Simulation summary

ternary skutterudite Ge3Rh2Se3; DFT-r2SCAN; shear modulus: 68.1 GPa; E: 169 GPa; Poisson's ratio (μ): 0.24; mass density: 6.92 g/cm³; bulk modulus B: 110 GPa; universal elastic anisotropy (A_U): 0.05; vs lab value: RhGe1.5Se1.5 (alloy, skutterudite-type): density 7.03 g/cm³ (298 K, X-ray diffraction)
ClGdO3Se [Pnma]; DFT-r2SCAN; shear modulus: 19.4 GPa; E: 50.2 GPa; Poisson's ratio (μ): 0.29; mass density: 4.61 g/cm³; bulk modulus B: 31.0 GPa; universal elastic anisotropy (A_U): 6.5
zinc blende mercury(II) telluride; r2SCAN+rVV10; shear modulus: 13.2 GPa; E: 36.1 GPa; Poisson's ratio (μ): 0.36; mass density: 7.84 g/cm³; bulk modulus B: 43.2 GPa; universal elastic anisotropy (A_U): 1.3; vs lab value: shear modulus 14.7 GPa, Young's modulus 39.4 GPa (290 K, Hill average from single-crystal stiffnesses), Poisson's ratio 0.35 (290 K, Hill average from single-crystal stiffnesses), density 8.079 g/cm³ (single crystal, 290 K), bulk modulus 42.3 GPa
Ca6Cu16N [Im-3m]; DFT-r2SCAN; shear modulus: 38.7 GPa; E: 101 GPa; Poisson's ratio (μ): 0.31; mass density: 5.91 g/cm³; bulk modulus B: 88.2 GPa; universal elastic anisotropy (A_U): 0.17
Au4CuMn [C2/m]; DFT-r2SCAN; shear modulus: 25.1 GPa; E: 71.0 GPa; Poisson's ratio (μ): 0.42; mass density: 15.5 g/cm³; bulk modulus B: 141 GPa; universal elastic anisotropy (A_U): 5.6
CMn2Si2Sr2 [C2/m]; DFT-r2SCAN; shear modulus: 52.9 GPa; E: 124 GPa; Poisson's ratio (μ): 0.18; mass density: 4.36 g/cm³; bulk modulus B: 63.5 GPa; universal elastic anisotropy (A_U): 0.39
Ni2NbAl [P63/mmc]; DFT-r2SCAN; shear modulus: 93.3 GPa; E: 241 GPa; Poisson's ratio (μ): 0.29; mass density: 7.35 g/cm³; bulk modulus B: 196 GPa; universal elastic anisotropy (A_U): 0.16
LaPdRhY [Amm2]; DFT-r2SCAN; shear modulus: 23.7 GPa; E: 65.0 GPa; Poisson's ratio (μ): 0.37; mass density: 7.88 g/cm³; bulk modulus B: 82.1 GPa; universal elastic anisotropy (A_U): 2.0